Calculated properties

Calculations on Fe3GaSi2 [P6/mmm] (+1.6% biaxial strain in the (0001) plane, other dimensions held) with HSE yield a calculated band gap of 0.0 eV.
Calculations on CdZn₇Se₂Te₆ [Pmm2] (-0.8% biaxial strain in the (010) plane) with LMBJ yield a calculated band gap of 2.1 eV.
Calculations on In₂Al₅As₄P₃ [R3m] (-0.5% biaxial strain in the (0001) plane) with PBE0+SOC yield a calculated band gap of 2.1 eV.
Experiment gives YB2 (P6/mmm) a band gap of 0 eV (metallic, no gap). Calculations on AlB2-type YB₂ with LAK yield a calculated band gap of 0.0 eV.
With HSE12s, we obtain for FeCo₂Sb [I4/mmm] (remark: doubtful: the cell isn't fully relaxed) a calculated band gap of 0.0 eV.
When unstrained AgAlO2 (β, cristobalite type) is measured, the band gap is 2.95 eV. Calculations on AgAlO2 [P63/mmc] (+2% biaxial strain in the (0001) plane, other dimensions held) with r2SCAN0 yield a calculated band gap of 3.9 eV.
Calculations on IrSiSe [P2₁/c] (on the lattice of IrSiTe) with B1WC yield a calculated band gap of 1.6 eV.
Experimentally, unstrained InTe (tetragonal TlSe-type, I4/mcm) has a band gap of 0.4 eV (77 K, scanning tunnelling spectroscopy). With PBE0, we obtain for InTe [R3̄m] (-2.4% biaxial strain in the (0001) plane, other dimensions held) a calculated band gap of 1.6 eV.